Calculated properties

According to r2SCAN, Na3GaB4O9 (P2_1/m, monoclinic) has a B/G of 1.83, a compressional wave velocity of 6.02 km s⁻¹, a transverse wave speed c_T of 3.38 km s⁻¹, a mean sound velocity v_m of 3.76 km s⁻¹, a θ_D of 509 K and an amorphous limit of the lattice thermal conductivity of 1.5 W/(m K).
At the r²SCAN+rVV10 level, La6RuTe5 (C2/m, monoclinic) (remark: metallic, and in good metals electrons carry most of the heat) shows a B/G of 1.73, a compressional wave velocity of 3.68 km s⁻¹, a transverse wave speed c_T of 2.10 km s⁻¹, a mean sound velocity v_m of 2.33 km s⁻¹, a θ_D of 216 K and an amorphous limit of the lattice thermal conductivity of 0.42 W/(m K).
At the r²SCAN+U+rVV10 level, cesium tetrachloroferrate(III) (Pnma, orthorhombic) shows a B/G of 3.36, a compressional wave velocity of 2.46 km s⁻¹, a transverse wave speed c_T of 1.14 km s⁻¹, a mean sound velocity v_m of 1.28 km s⁻¹, a θ_D of 121 K and an amorphous limit of the lattice thermal conductivity of 0.26 W/(m K).
According to r²SCAN+rVV10, MgCdSn2As4 (I-4) has a B/G of 2.26, a compressional wave velocity of 4.21 km s⁻¹, a transverse wave speed c_T of 2.22 km s⁻¹, a mean sound velocity v_m of 2.48 km s⁻¹, a θ_D of 244 K and an amorphous limit of the lattice thermal conductivity of 0.53 W/(m K).
At the r2SCAN level, Sr3Ca12Al (P4/mmm, tetragonal) (remark: metallic, and in good metals electrons carry most of the heat) shows a B/G of 1.74, a compressional wave velocity of 4.05 km s⁻¹, a transverse wave speed c_T of 2.31 km s⁻¹, a mean sound velocity v_m of 2.57 km s⁻¹, a θ_D of 219 K and an amorphous limit of the lattice thermal conductivity of 0.40 W/(m K).
At the r2SCAN level, GaNbF6 (R-3, rhombohedral) shows a B/G of 2.57, a compressional wave velocity of 2.02 km s⁻¹, a transverse wave speed c_T of 1.02 km s⁻¹, a mean sound velocity v_m of 1.15 km s⁻¹, a θ_D of 131 K and an amorphous limit of the lattice thermal conductivity of 0.34 W/(m K).
According to r2SCAN, Zr5NiZn4 (P4/mmm, tetragonal) (remark: metallic, and in good metals electrons carry most of the heat) has a B/G of 2.73, a compressional wave velocity of 4.92 km s⁻¹, a transverse wave speed c_T of 2.44 km s⁻¹, a mean sound velocity v_m of 2.74 km s⁻¹, a θ_D of 312 K and an amorphous limit of the lattice thermal conductivity of 0.80 W/(m K).
At the r2SCAN level, In6TeO12 (R-3, rhombohedral) shows a B/G of 2.59, a compressional wave velocity of 6.01 km s⁻¹, a transverse wave speed c_T of 3.03 km s⁻¹, a mean sound velocity v_m of 3.40 km s⁻¹, a θ_D of 438 K and an amorphous limit of the lattice thermal conductivity of 1.3 W/(m K).
According to r2SCAN, K2NiF4-type K2MgF4 has a B/G of 1.88, a compressional wave velocity of 5.63 km s⁻¹, a transverse wave speed c_T of 3.14 km s⁻¹, a mean sound velocity v_m of 3.49 km s⁻¹, a θ_D of 425 K and an amorphous limit of the lattice thermal conductivity of 1.1 W/(m K).
According to r2SCAN, Ba4Mg3In (P4/mmm) (remark: metallic, and in good metals electrons carry most of the heat) has a B/G of 1.53, a compressional wave velocity of 3.04 km s⁻¹, a transverse wave speed c_T of 1.79 km s⁻¹, a mean sound velocity v_m of 1.99 km s⁻¹, a θ_D of 172 K and an amorphous limit of the lattice thermal conductivity of 0.31 W/(m K).
According to r2SCAN, AgCdVO4 (Pnma, orthorhombic) has a B/G of 3.32, a compressional wave velocity of 4.97 km s⁻¹, a transverse wave speed c_T of 2.30 km s⁻¹, a mean sound velocity v_m of 2.60 km s⁻¹, a θ_D of 326 K and an amorphous limit of the lattice thermal conductivity of 0.95 W/(m K).
According to r2SCAN, YAg2ScSe4 (P2/m, monoclinic) has a B/G of 4.01, a compressional wave velocity of 3.79 km s⁻¹, a transverse wave speed c_T of 1.64 km s⁻¹, a mean sound velocity v_m of 1.85 km s⁻¹, a θ_D of 194 K and an amorphous limit of the lattice thermal conductivity of 0.48 W/(m K).
At the r²SCAN+rVV10 level, C7H6ClNO4S (P-1, triclinic) shows a B/G of 2.42, a compressional wave velocity of 3.77 km s⁻¹, a transverse wave speed c_T of 1.95 km s⁻¹, a mean sound velocity v_m of 2.18 km s⁻¹, a θ_D of 295 K and an amorphous limit of the lattice thermal conductivity of 0.88 W/(m K).
At the r2SCAN level, YRh5SnP2 (P4/mmm, tetragonal) (remark: metallic, and in good metals electrons carry most of the heat) shows a B/G of 1.79, a compressional wave velocity of 5.84 km s⁻¹, a transverse wave speed c_T of 3.30 km s⁻¹, a mean sound velocity v_m of 3.67 km s⁻¹, a θ_D of 440 K and an amorphous limit of the lattice thermal conductivity of 1.1 W/(m K).
According to r²SCAN+rVV10, C12H12N4NiO4 (Fddd, orthorhombic) has a B/G of 5.27, a compressional wave velocity of 4.21 km s⁻¹, a transverse wave speed c_T of 1.64 km s⁻¹, a mean sound velocity v_m of 1.86 km s⁻¹, a θ_D of 257 K and an amorphous limit of the lattice thermal conductivity of 0.90 W/(m K).
According to r2SCAN, Mg2AuAl3 (P63/mmc) (remark: metallic, and in good metals electrons carry most of the heat) has a B/G of 1.94, a compressional wave velocity of 5.36 km s⁻¹, a transverse wave speed c_T of 2.96 km s⁻¹, a mean sound velocity v_m of 3.30 km s⁻¹, a θ_D of 377 K and an amorphous limit of the lattice thermal conductivity of 0.92 W/(m K).
According to r2SCAN, Sr5In2Bi (I4/mcm, tetragonal) (remark: metallic, and in good metals electrons carry most of the heat) has a B/G of 1.66, a compressional wave velocity of 3.10 km s⁻¹, a transverse wave speed c_T of 1.79 km s⁻¹, a mean sound velocity v_m of 1.99 km s⁻¹, a θ_D of 175 K and an amorphous limit of the lattice thermal conductivity of 0.32 W/(m K).
At the r2SCAN level, Pd2ZrAl (P6_3/mmc, hexagonal) (remark: metallic, and in good metals electrons carry most of the heat) shows a B/G of 3.11, a compressional wave velocity of 5.30 km s⁻¹, a transverse wave speed c_T of 2.52 km s⁻¹, a mean sound velocity v_m of 2.83 km s⁻¹, a θ_D of 327 K and an amorphous limit of the lattice thermal conductivity of 0.87 W/(m K). In experiments on Pd2ZrAl (Fm-3m), the Debye temperature is 189 K (polycrystal, calorimetric, T³ term of the low-temperature heat capacity).
At the r2SCAN level, NiCuZn4 (C2/m, monoclinic) (remark: metallic, and in good metals electrons carry most of the heat) shows a B/G of 3.20, a compressional wave velocity of 4.65 km s⁻¹, a transverse wave speed c_T of 2.19 km s⁻¹, a mean sound velocity v_m of 2.46 km s⁻¹, a θ_D of 315 K and an amorphous limit of the lattice thermal conductivity of 0.93 W/(m K).
According to r2SCAN, Nd5Cu5O13 (P2/m, monoclinic) has a B/G of 2.34, a compressional wave velocity of 5.79 km s⁻¹, a transverse wave speed c_T of 3.02 km s⁻¹, a mean sound velocity v_m of 3.38 km s⁻¹, a θ_D of 443 K and an amorphous limit of the lattice thermal conductivity of 1.3 W/(m K).
At the r²SCAN+rVV10 level, AgCuCdSiTe4 (I-4, tetragonal) shows a B/G of 2.81, a compressional wave velocity of 3.63 km s⁻¹, a transverse wave speed c_T of 1.78 km s⁻¹, a mean sound velocity v_m of 2.00 km s⁻¹, a θ_D of 193 K and an amorphous limit of the lattice thermal conductivity of 0.42 W/(m K).
At the r2SCAN level, Ca2PdSn2 (C2/m) (remark: metallic, and in good metals electrons carry most of the heat) shows a B/G of 1.99, a compressional wave velocity of 4.19 km s⁻¹, a transverse wave speed c_T of 2.30 km s⁻¹, a mean sound velocity v_m of 2.56 km s⁻¹, a θ_D of 258 K and an amorphous limit of the lattice thermal conductivity of 0.56 W/(m K).
At the r2SCAN level, SmPdGa (Pnma) (remark: metallic, and in good metals electrons carry most of the heat) shows a B/G of 4.27, a compressional wave velocity of 3.78 km s⁻¹, a transverse wave speed c_T of 1.60 km s⁻¹, a mean sound velocity v_m of 1.81 km s⁻¹, a θ_D of 197 K and an amorphous limit of the lattice thermal conductivity of 0.52 W/(m K).
According to r²SCAN+rVV10, Pd2Se3 (Cmcm, orthorhombic) has a B/G of 2.22, a compressional wave velocity of 2.90 km s⁻¹, a transverse wave speed c_T of 1.54 km s⁻¹, a mean sound velocity v_m of 1.72 km s⁻¹, a θ_D of 181 K and an amorphous limit of the lattice thermal conductivity of 0.41 W/(m K).
At the r2SCAN level, Ti2MoSi (P4/mmm, tetragonal) (remark: metallic, and in good metals electrons carry most of the heat) shows a B/G of 1.92, a compressional wave velocity of 7.00 km s⁻¹, a transverse wave speed c_T of 3.88 km s⁻¹, a mean sound velocity v_m of 4.33 km s⁻¹, a θ_D of 523 K and an amorphous limit of the lattice thermal conductivity of 1.4 W/(m K).
According to r2SCAN, Ca3YAg4 (P4/mmm, tetragonal) (remark: metallic, and in good metals electrons carry most of the heat) has a B/G of 2.58, a compressional wave velocity of 3.58 km s⁻¹, a transverse wave speed c_T of 1.81 km s⁻¹, a mean sound velocity v_m of 2.03 km s⁻¹, a θ_D of 207 K and an amorphous limit of the lattice thermal conductivity of 0.47 W/(m K).
At the r2SCAN level, FeNi3 (Cmmm) (remark: metallic, and in good metals electrons carry most of the heat) shows a B/G of 2.17, a compressional wave velocity of 6.16 km s⁻¹, a transverse wave speed c_T of 3.30 km s⁻¹, a mean sound velocity v_m of 3.68 km s⁻¹, a θ_D of 495 K and an amorphous limit of the lattice thermal conductivity of 1.4 W/(m K). Measurements on FeNi3 (phase not stated) find a Debye temperature of 400 K (calorimetric, approximate value, specific heat).
At the r2SCAN level, SrAgW2O8 (P-1, triclinic) shows a B/G of 1.91, a compressional wave velocity of 4.15 km s⁻¹, a transverse wave speed c_T of 2.30 km s⁻¹, a mean sound velocity v_m of 2.57 km s⁻¹, a θ_D of 317 K and an amorphous limit of the lattice thermal conductivity of 0.84 W/(m K).
At the r2SCAN level, SrLaInO4 (Pca21) shows a B/G of 2.58, a compressional wave velocity of 5.42 km s⁻¹, a transverse wave speed c_T of 2.74 km s⁻¹, a mean sound velocity v_m of 3.07 km s⁻¹, a θ_D of 365 K and an amorphous limit of the lattice thermal conductivity of 0.97 W/(m K).
According to r2SCAN, Ag3Bi3ZrS8 (R-3m, rhombohedral) has a B/G of 3.11, a compressional wave velocity of 3.69 km s⁻¹, a transverse wave speed c_T of 1.75 km s⁻¹, a mean sound velocity v_m of 1.97 km s⁻¹, a θ_D of 206 K and an amorphous limit of the lattice thermal conductivity of 0.49 W/(m K).
According to r²SCAN+rVV10, Ba4GeSiS8 (Pmc2_1, orthorhombic) has a B/G of 2.40, a compressional wave velocity of 3.92 km s⁻¹, a transverse wave speed c_T of 2.03 km s⁻¹, a mean sound velocity v_m of 2.27 km s⁻¹, a θ_D of 227 K and an amorphous limit of the lattice thermal conductivity of 0.50 W/(m K).
According to r²SCAN+rVV10, C9H16Cl2NO8Pr (P-1) has a B/G of 2.48, a compressional wave velocity of 4.01 km s⁻¹, a transverse wave speed c_T of 2.05 km s⁻¹, a mean sound velocity v_m of 2.30 km s⁻¹, a θ_D of 317 K and an amorphous limit of the lattice thermal conductivity of 0.97 W/(m K).